Calculated properties

Q: What does r2SCAN+rVV10 give for Cs2NiF5 (P4/mmm)?
A: The largest atomic spin magnetic moment is 0.842 μB.

Task: estimate the DSH result for FeCuC5N6O (I4mm) (-2.4% biaxial strain in the (001) plane).
Answer: largest atomic spin magnetic moment 1.107 μB

Task: estimate the HISS result for PrOF (P4/nmm).
Answer: largest atomic spin magnetic moment 1.892 μB

Task: estimate the LDA+U+SOC result for CrCl3 (R-3c) (on the lattice of MoCl3).
Answer: largest atomic spin magnetic moment 3.051 μB and largest magnitude of the atomic orbital moment μL 0.037 μB
Measurements on unstrained CrCl3 (vacancy-ordered CdCl2 type) find an ordered moment of 3 μB (for Cr).

Q: What does r2SCAN+rVV10 give for PtNi3O6 (R3) (biaxially strained by +2% in the (0001) plane)?
A: The largest atomic spin magnetic moment is 1.608 μB, the E_strained − E_unstrained is 8.409 meV atom⁻¹ and the average of the two in-plane principal stresses (tension taken as positive) is 6.949 GPa.

Q: What does r2SCANh give for Mg2Mn2SeTe3 (P-4m2) (on the lattice of Mg2Zn2SeTe3)?
A: The largest atomic spin magnetic moment is 4.494 μB.

Q: What does rev-vdW-DF2+SOC give for Mn2SnS4 (Cmmm) ([010], [100] shear strain component = +2.25%)?
A: The largest atomic spin magnetic moment is 4.165 μB and the largest magnitude of the atomic orbital moment μL is 0.007 μB.

Task: estimate the LDA+U result for Sr2Mn2OTe2F2 (I4/mmm) (-1.5% strain applied along the [110] axis).
Answer: largest atomic spin magnetic moment 4.472 μB

Task: estimate the PBEsol+SOC result for Ba2LaRuO6 (P-1) (remark: not the ground state).
Answer: largest atomic spin magnetic moment 1.927 μB and largest magnitude of the atomic orbital moment μL 0.030 μB
As measured, it has an ordered moment of 1.96 μB (powder, for Ru, neutron diffraction).

Q: What does DD-RSH-CAM give for KRuF6 (potassium hexafluororuthenate(V)) (P312)?
A: The largest atomic spin magnetic moment is 2.142 μB.

Q: What does OFR2 give for Mg2VO4 (C2/m)?
A: The largest atomic spin magnetic moment is 0.973 μB.

Q: What does HISS give for CoGa2S4 (cobalt thiogallate) (I-4)?
A: The largest atomic spin magnetic moment is 2.637 μB.

Task: estimate the LDA+U result for CuSeO3 (copper selenite) (P-1) (remark: not the ground state).
Answer: largest atomic spin magnetic moment 0.650 μB
When CuSeO3 (P21/c) is measured, the ordered moment is 0.73 μB (for Cu, the larger of two copper sites' moments, at 1.5 K, by neutron diffraction, on a powder and a single crystal).

Q: What does LDA+U give for MnNiF6 (R-3)?
A: The largest atomic spin magnetic moment is 2.957 μB.

Q: What does r2SCAN give for CoSiSO2 (Pmc21) (pressurized to 4 GPa)?
A: The largest atomic spin magnetic moment is 1.043 μB.

Task: estimate the r2SCAN result for CdMnTe2 (Pmm2) (remark: not the ground state).
Answer: largest atomic spin magnetic moment 4.606 μB

Task: estimate the HSE06 result for K2CoF2Br2 (C2/m) (+2% biaxial strain in the (001) plane, other dimensions held).
Answer: largest atomic spin magnetic moment 2.636 μB and average of the two in-plane principal stresses (tension taken as positive) 1.038 GPa

Task: estimate the r2SCAN+SOC result for NaMgCuF6 (P312).
Answer: largest atomic spin magnetic moment 1.153 μB and largest magnitude of the atomic orbital moment μL 0.071 μB

Q: What does optB88-vdW give for Ni2SiO4 (Fd-3m) (-1.6% biaxial strain in the (110) plane)?
A: The largest atomic spin magnetic moment is 1.560 μB.
As measured, Ni2SiO4 (Pnma) has an ordered moment of 2.08 μB (for Ni, the larger of two sites' moments, at 2 K, by neutron diffraction, on a powder).

Q: What does LDA give for Ba2IrPdO6 (Fm-3m) (remark: not the ground state; doubtful: a missing or small moment may come from starting with too little spin, or none)?
A: The largest atomic spin magnetic moment is 0.000 μB.

Q: What does PBEsol+U give for Mg3VO4 (Cmmm) (remark: not the ground state)?
A: The largest atomic spin magnetic moment is 2.669 μB.

Task: estimate the r2SCAN+rVV10 result for Mg2NiO3 (Immm) (-0.5% strain applied along the [100] axis).
Answer: largest atomic spin magnetic moment 1.634 μB, E_strained − E_unstrained 0.230 meV atom⁻¹ and axial stress under uniaxial loading (tensile positive) -1.617 GPa

Task: estimate the HSEsol result for Ti2AuAg3 (P4mm).
Answer: largest atomic spin magnetic moment 0.551 μB

Q: What does r2SCAN give for TaFe2Al (Fm-3m) (using the VFe2Al cell parameters)?
A: The largest atomic spin magnetic moment is 0.000 μB.